{"formula": "tetragonal TiBaO3", "sg": "#99", "case": "-0.5% uniaxial strain along [001]", "xc": "rigid-ion Morse (force field)", "remark": "doubtful; without LO-TO splitting", "highest-frequency Γ mode without LO–TO splitting [cm^-1]": 647, "measured": "unstrained TiBaO3 (P4mm): highest zone-centre phonon = 515 cm⁻¹ (single crystal, Raman)"}
{"formula": "HfPbS3", "sg": "#62", "xc": "HSE06@PBE", "computed smallest valence-to-conduction band gap at the same k-point [eV]": 2.410}
{"formula": "InMn2NaTe4", "sg": "#121", "xc": "r²SCAN", "net magnetization [Bohr magnetons per atom]": 0.00}
{"formula": "W2Mo2Se7Te", "sg": "Pm", "case": "+0.75% biaxial strain in the (100) plane", "xc": "rev-vdW-DF2", "harmonic mean of the directional hole effective masses [m_0]": 0.947, "energy difference ΔE with respect to the unstrained lattice [meV/atom]": 1.402, "mean biaxial stress (tension positive) [GPa]": 1.480}
{"formula": "Sr2SbPO6", "sg": "#225", "xc": "optB86b-vdW", "remark": "doubtful: it includes the strain energy of another functional's geometry", "E_f [eV atom⁻¹]": -2.36}
{"formula": "Ga2Cu3ScO6", "sg": "#12", "xc": "HSE03", "computed Eg [eV]": 2.64}
{"formula": "In3ScN4", "sg": "#8", "xc": "GGA-PBEsol", "mean distance between the indium site and the 4 closest atoms [Å]": 2.159}
{"formula": "Sc2S2Se", "sg": "#119", "case": "at 1.5 GPa", "xc": "LDA", "relative change in volume ΔV/V0 [%]": -1.960}